First-principles data

Formula  Space group  System  Method  Remark  Result  experiment
orthorhombic ZrRuGa  Imma, No. 74  -  r2SCAN meta-GGA  -  mass density 8.813 g/cm3; mean NN distance 2.686 Å; unit-cell parameter a 5.166 Å; cell length b 5.420 Å; c 7.052 Å; mean distance d_avg of the 16 nearest atoms from the Zr site 3.079 Å  -
LuSeF  P4/nmm  -  HSE06 hybrid DFT  -  calculated energy band gap 1.96 eV  -
tetragonal AuPdSn  P4/nmm, No. 129  -  PET-OMAD-S (machine-learned potential)  -  stiffness matrix element C11 130.4 GPa; stiffness matrix element C12 101.1 GPa; stiffness matrix element C13 104.6 GPa; stiffness matrix element C33 221.1 GPa; stiffness matrix element C44 -0.32 GPa  -
Ba4Bi3SbO10  P1  -  r2SCAN meta-GGA  -  CBM effective mass 0.76 m_e  -
tetragonal silver aluminum selenide  P-4m2, No. 115  under biaxial strain of -0.75% in the (001) plane  r2SCAN meta-GGA  -  volume per atom 24.4 Å³ per atom  unstrained AgAlSe2 (I-42d): volume 23.83 Å³/atom (diffraction)
monoclinic MgAgInAl  Cm, No. 8  -  DFT (PBEsol)  -  Poisson's ratio (Hill) 0.317; longitudinal sound velocity vl (polycrystalline) 4.134 km/s; polycrystalline shear wave velocity 2.142 km/s; Debye temperature from elastic wave velocities 260.1 K  -
trigonal Ga2TeS  P-3m1, No. 164  [1-100], [0001] shear strain component = +4.5%  evGW0@r2SCAN  -  calculated energy band gap 1.83 eV  -
rhombohedral ScBiSbInO6  R3, No. 146  -  MACE-MPA-0 (machine-learned potential)  -  stiffness matrix element C44 25.27 GPa; Γ-point frequency of the computational cell's topmost phonon branch 627.2 1/cm; Poisson's ratio (Hill) 0.249; longitudinal sound velocity vl (polycrystalline) 3.967 km/s; polycrystalline shear wave velocity 2.294 km/s; Debye temperature from elastic wave velocities 306.0 K  -
AlB2-type zirconium diboride  P6/mmm, No. 191  under uniaxial strain of -0.8% in the [1-100] direction  SevenNet-l3i5 (machine-learned potential)  -  volume per atom 10.3 Å³ per atom  unstrained ZrB2 (P6/mmm): volume 10.18 Å³/atom (diffraction)
Cd3SbBrCl2  Pm  -  r2SCAN meta-GGA  -  CBM effective mass 0.22 m_e  -
orthorhombic lithium hydrosulfide  Ama2, No. 40  cell parameters taken from LiHSe  PBE0  without LO-TO splitting  maximum zone-center phonon frequency (no LO-TO splitting) 2687 1/cm  -
monoclinic IrSnSe4  C2/m, No. 12  under biaxial strain of +1.6% in the (100) plane  HSE06+D3(BJ)  -  N(E) within ~0.2 eV of EF 0.390 states/eV per atom; elastic strain energy 5.978 meV/atom; average in-plane stress (tensile positive) 2.708 GPa  -
Ca4AlGa3O10  Fmm2  -  MACE-MPA-0 (machine-learned potential)  -  ΔEf -2.67 eV/atom  -
hexagonal Sc6RuP2  P-62m, No. 189  -  r2SCAN+D3(BJ)-ATM  -  N(E) within ~0.2 eV of EF 1.116 states/eV per atom  -
triclinic MgGa2SeSTe2  P1, No. 1  -  BEEF-vdW  -  ΔEf -0.68 eV/atom  -
B19 NbPt  -  [010], [001] shear strain component = +1.8%  PET-OMat-S (machine-learned potential)  without LO-TO splitting  maximum zone-center phonon frequency (no LO-TO splitting) 198 1/cm  -
tetragonal Y2IrIn  P4/mmm, No. 123  -  BEEF-vdW  -  ΔEf -0.68 eV/atom  -
CaTiIrIn  F-43m  -  r2SCAN meta-GGA  -  bulk modulus B 124 GPa  -
rhombohedral In3GaAsSb3  R3m, No. 160  -  r2SCAN meta-GGA  -  unit-cell parameter a 4.485 Å; c 44.00 Å; mass density 5.553 g/cm3; mean NN distance 2.701 Å  -
monoclinic V5Ag  P2/m, No. 10  -  DFT (PBEsol)  -  volume per atom 13.6 Å³ per atom  -
tetragonal BaNiSn3  I4mm, No. 107  under biaxial strain of +1% in the (001) plane  PBEsol+DMFT  -  maximum PM-phase persistent d-shell moment 0.049 μ_B; largest instantaneous d-electron local moment 0.944 μ_B; quasiparticle mass renormalization 1.101  -
rhombohedral NiAuAg2  R3m, No. 160  -  PET-OMat-S (machine-learned potential)  without LO-TO splitting  maximum zone-center phonon frequency (no LO-TO splitting) 219 1/cm  -
trigonal TiCo5S6  P-31m, No. 162  -  PET-OMat-S (machine-learned potential)  -  bulk modulus B 108 GPa  -
WZ indium phosphide  -  +1.5% axial strain along [1-100] at fixed cross-section  r2SCAN0  -  calculated direct band gap 2.335 eV; elastic strain energy 2.166 meV/atom; stress along the uniaxial loading direction (positive for tension) 1.900 GPa  InP (P63mc): band gap 1.42 eV (nanostructure, 300 K, photoluminescence)